First-principles data

compound & symmetry & case & theory & remark & result & measured \\
\hline
CrRhF$_6$ & P$\bar{3}$1c & - & GAM & - & calculated energy gap 0.82 eV & - \\
Rh5CoAl6 & Cmmm & - & r2SCAN & - & Debye characteristic temperature from elastic data 543.4 K & - \\
Ag3AsS4 & Pmn21 & +2% biaxial strain in the (100) plane & PBEsol & doubtful: the gap is so narrow that the bands may be inverted & average electron effective mass 0.08 m₀ & - \\
Al$_5$S$_6$ & C2/m & - & r2SCAN & - & near-Fermi-level density of states (DOS, window half-width ≈ 0.4 eV) 0.229 states/eV per atom & - \\
Mg$_4$Pd$_3$Cu & Cmcm & - & PET-MAD-S 1.6 (machine-learned potential) & - & formation energy per atom -0.57 eV per atom & - \\
SnSeS & P$\bar{4}$m2 & - & HSE06+D3(BJ) & - & calculated energy gap 1.14 eV & SnSeS (alloy, P-3m1): band gap = 1.59 eV (nanostructure, diffuse reflectance) \\
Pd4Ir4Si3Ge & I4mm & - & HSE06 & - & atomic volume 15.1 Å^3/atom & - \\
C$_{16}$H$_{30}$Si$_2$ & P$\bar{1}$ & at 1 GPa & r²SCAN+D4 & - & calculated smallest direct gap 3.931 eV & - \\
HgCd$_3$Zn$_4$Te$_8$ & R3m & +3.6% [0001]/[1$\bar{1}$00] shear strain & Stillinger-Weber (force field) & - & energy difference ΔE with respect to the unstrained lattice 2.027 meV/atom; shear stress component 0.586 GPa & - \\
sulvanite-type Cu$_3$TaS$_4$ & P$\bar{4}$3m & - & HSE06 & - & calculated smallest direct gap 3.437 eV & - \\
V4CuNi3 & Fmm2 & +1.5% biaxial strain in the (001) plane & PBEsol & - & atomic volume 11.8 Å^3/atom & - \\
BS & P$\bar{3}$m1 & - & HSE06+BSE & - & E$_b$^exc of the direct-exciton ground state 0.321 eV; optical gap (lowest bright exciton) 3.828 eV; lowest photon energy hν with α ≥ 10 μm⁻¹ 3.687 eV; optical reflectivity at a wavelength of 589 nm 20.49 %; real part of the complex refractive index at 589 nm 2.654 & - \\
VCoGe & Pnma & -2.4% biaxial strain in the (001) plane & PBEsol & - & atomic volume 12.1 Å^3/atom & - \\
oxammite (C$_2$H$_{10}$N$_2$O$_5$) & - & - & LAK & - & average electron effective mass 1.63 m₀ & - \\
Y$_5$AgSe$_8$ & I$\bar{4}$ & - & r2SCAN & - & calculated smallest direct gap 2.119 eV & - \\
NbPdNO & P4/nmm & - & LDA & - & near-Fermi-level density of states (DOS, window half-width ≈ 0.2 eV) 0.541 states/eV per atom & - \\
VNi$_2$Si$_3$ & P$\bar{4}$m2 & - & PBEsol & - & near-Fermi-level density of states (DOS, window half-width ≈ 0.4 eV) 0.662 states/eV per atom & - \\
Cs2InH5 & P4/mmm & +2% uniaxial strain along [110] & MACE-MPA-0 (machine-learned potential) & - & atomic volume 22.5 Å^3/atom & - \\
2H-NbSe$_2$ & - & +4.5% uniaxial deformation along [1$\bar{1}$00], cell otherwise fixed & optB88-vdW & - & near-Fermi-level density of states (DOS, window half-width ≈ 0.2 eV) 1.043 states/eV per atom; energy difference ΔE with respect to the unstrained lattice 18.55 meV/atom; axial stress under uniaxial loading (tensile positive) 5.559 GPa & - \\
SeO2 & P212121 & +1.2% shear strain between [100] and [001] & rev-vdW-DF2 & - & calculated smallest direct gap 3.265 eV & - \\
W2TiMoSe8 & Pmm2 & - & HSE06 & - & near-Fermi-level density of states (DOS, window half-width ≈ 0.4 eV) 0.192 states/eV per atom & - \\
HfZr$_6$N$_7$ & R$\bar{3}$m & at 12 GPa & OFR2 & - & near-Fermi-level density of states (DOS, window half-width ≈ 0.4 eV) 0.319 states/eV per atom & - \\
TiCo$_3$CuAl & Amm2 & - & SOGGA & - & magnetic moment 0.23 μB per atom & - \\
C10H8BrAs3O2 & P21/m & - & LDA & - & calculated energy gap 1.45 eV & - \\
AgCu$_2$PTe$_4$ & Ama2 & - & TASK & - & near-Fermi-level density of states (DOS, window half-width ≈ 0.4 eV) 0.428 states/eV per atom & - \\
Rh5Ag & Cmmm & - & SevenNet-0 (machine-learned potential) & - & arithmetic mean of the Voigt and Reuss shear moduli 55.67 GPa; E$_{VRH}$ 154.7 GPa; Poisson's ratio (Voigt–Reuss–Hill average) 0.390; longitudinal sound speed in the polycrystalline material 5.119 km/s; transverse elastic wave velocity in the polycrystal 2.176 km/s; Debye characteristic temperature from elastic data 299.3 K & - \\
In2Al2P3Sb & R3m & - & r2SCAN & - & lattice constant a 4.115 Å; unit cell dimension c 40.94 Å; theoretical density 4.135 g cm⁻³; average nearest-neighbor distance 2.482 Å & - \\
In$_3$Ga$_4$SbAs$_6$ & Cm & - & PBEsol & - & formation energy per atom -0.21 eV per atom & - \\
Nb$_3$Mo$_3$PbGe & R3 & [0001] axis strained uniaxially by +2% & LDA & - & near-Fermi-level density of states (DOS, window half-width ≈ 0.2 eV) 0.458 states/eV per atom & - \\
Pb$_2$YNbO$_6$ & C2/m & - & HSE06 & - & formation energy per atom -2.39 eV per atom & - \\
Ca2PdIrIn & Pmmn & Pmmn order with 0% unlike pairs & r2SCAN & - & lattice constant a 4.354 Å; b 5.876 Å; unit cell dimension c 17.66 Å; theoretical density 7.254 g cm⁻³; average nearest-neighbor distance 2.807 Å & - \\
Ba$_4$AgAu$_2$Bi & R3m & R3m site ordering, fraction of unlike pairs = 75% & PBEsol & - & near-Fermi-level density of states (DOS, window half-width ≈ 0.4 eV) 0.567 states/eV per atom; relative energy vs. R$\bar{3}$m ordering -2.820 meV/atom & - \\